Simulation summary

According to PBEsol+D3(BJ), AuAgS (C2/c) (remark: doubtful: it includes the strain energy of another functional's geometry) has an energy relative to the ordered P21/m structure of 4.738 meV/atom. At the r2SCAN+D3(BJ) level, SnAlO₃ (P3̄1m) shows a volume of 13.7 Å³ per atom. According to MACE-MPA-0 (machine-learned potential), Sc₄AsTe₂Se (I4/mmm) has a softest optical mode frequency at q = 0 (negative if unstable) of 39.16 1/cm. According to GGA-PBEsol, ordered Ga₀.₆Al₀.₄P₀.₄Sb₀.₆ (I4̄m2) (+4.5% shear deformation between [110] and [001]) has a ΔE vs. the undeformed cell of 6.988 meV/atom and a shearing stress of 1.980 GPa. At the r²SCAN level, CdBH₅ (C2/c) shows a hole effective mass mh* harmonically averaged over directions of 0.947 m_e. According to GAM, inverse Heusler CoFe₂Si has a volume of 10.9 Å³ per atom. At the GGA-PBEsol level, Sr₆SSe₃Te₂ (C2/m) (remark: doubtful) shows an average electron effective mass of 0.36 m_e. At the r²SCAN level, Fe₂YC₆ (P6/mmm) (using the YFe₂O₆ cell parameters) shows an electronic DOS in a window of about ±0.2 eV centered on the Fermi energy of 0.388 states/eV per atom, a DOS spin polarization near EF of 16.06 % and a largest local spin magnetic moment μ_spin of 3.213 μ_B. In experiments on unstrained HgYCsSe3 (orthorhombic, Cmcm), the band gap is 2.54 eV (single crystal, (001) face, measured on (001) crystal face). According to evGW0@r2SCAN, HgYCsSe₃ (Cmcm) (uniaxial strain ε = +0.75% along [010]) has a calculated Eg (direct) of 2.709 eV. At the MACE-MPA-0 (machine-learned potential) level, Cd₄Rh₃Ru₃Cr₂ (Pmmm) shows a bulk modulus K of 145 GPa. At the HSE level, Ag₃Ti (I4/mmm) shows a total magnetic moment per atom of 0.34 μ_B/atom. According to PBEsol+D3(BJ), carbon disulfide (CS₂) (Pnma) (at a pressure of 1 GPa) has a calculated Eg (direct) of 2.255 eV. At the r²SCAN level, BiMg₂KCsSb (Aem2) shows an average electron effective mass of 0.14 m_e. At the r²SCAN level, Hf₂N₂Se (P6₃/mmc) shows a bulk modulus K of 174 GPa. In experiments on CO2 (Pa-3) at ambient pressure, the volume is 14.82 Å³/atom (150 K, diffraction). At the DFT-LDA level, carbon dioxide (CO₂) (Pbcn) (at a pressure of 1.5 GPa) shows a volume of 11.4 Å³ per atom. According to EAM (force field), AuPd₃ (Cmmm) has a volume of 15.3 Å³ per atom. In experiments on unstrained MgTiO3 (R-3), the band gap is 3.7 eV (298 K). At the r²SCAN level, MgTiO3 (P4mm) (on the lattice of MgHfO3) shows a calculated band gap of 2.80 eV. In the lab, unstrained InSb (F-43m) shows a volume of 34.12 Å³/atom (diffraction). According to PET-MAD-S 1.6 (machine-learned potential), indium antimonide (InSb) (Pmna) (uniaxial strain ε = +1.5% along [001]) has a volume of 28.0 Å³ per atom. At the HSE06+D3(BJ) level, TaSnTiS₆ (R3) (+0.8% biaxial strain parallel to (0001)) shows an electronic DOS in a window of about ±0.2 eV centered on the Fermi energy of 0.150 states/eV per atom, a ΔE vs. the undeformed cell of 1.356 meV/atom and an average of the two in-plane principal stresses (tension taken as positive) of 1.314 GPa. At the DFT-LDA level, super-tetragonal bismuth ferrite (remark: doubtful: it includes the strain energy of another functional's geometry) shows a heat of formation of -1.52 eV/atom. According to AK13, Ca₂GeP₂ (Cmc2₁) has an average electron effective mass of 0.39 m_e. According to HSE, Ca₂SF₂ (P3̄m1) has a heat of formation of -3.34 eV/atom. At the optPBE-vdW level, C₂Br₆Zn (P2₁/c) (at a pressure of 2 GPa) shows a hole effective mass mh* harmonically averaged over directions of 1.074 m_e. According to r2SCAN+D3(BJ), C8H6Te2 (P21/c) has a softest optical mode frequency at q = 0 (negative if unstable) of 29.71 1/cm. At the DFT-LDA level, Sn4S6SeTe (R3m) (remark: doubtful: it includes the strain energy of another functional's geometry) shows a heat of formation of -0.42 eV/atom. At the MACE-MPA-0 (machine-learned potential) level, Fe₄WTi₅ (P4/mmm) (at a pressure of 4 GPa) shows a C44 of 80.66 GPa, a Poisson's ratio from the Hill-averaged bulk and shear moduli of 0.326, a longitudinal acoustic velocity (polycrystalline average) of 6.228 km s⁻¹, a transverse sound velocity vt of the polycrystalline aggregate of 3.167 km s⁻¹ and a Debye temperature ΘD from the average sound velocity of 445.6 K. At the GGA-PBEsol level, YMg₄Se₅ (I4/mmm) shows a heat of formation of -1.34 eV/atom. At the GGA-PBEsol level, ZnMg₃Cu₄Au (Fmm2) shows an electronic DOS in a window of about ±0.2 eV centered on the Fermi energy of 0.293 states/eV per atom. According to MACE-MPA-0 (machine-learned potential), Pb₃HgSe₂Te₂ (Cmmm) has a volume of 31.7 Å³ per atom. At the rVV10 level, Zr₂WNbS₈ (P3m1) (at a pressure of 1 GPa) shows a volume of 20.6 Å³ per atom. At the PET-OMAD-S (machine-learned potential) level, ordered In₀.₅Ga₀.₅P (P3m1) (-4.5% biaxial strain in (0001), no Poisson relaxation) shows a ΔE vs. the undeformed cell of 53.05 meV/atom and an average of the two in-plane principal stresses (tension taken as positive) of -9.123 GPa. At the PET-OMat-S (machine-learned potential) level, CdSr₂AsSb (Cmc2₁) shows a softest optical mode frequency at q = 0 (negative if unstable) of 49.47 1/cm.